Measurements on bulk TaNO (C2/m) find a smallest direct gap of 2.59 eV (powder, optical). At the HSEsol+SOC level, the anatase-type TaNO (100) surface (7.8 Å film) shows a theoretical minimum vertical band gap of 3.096 eV.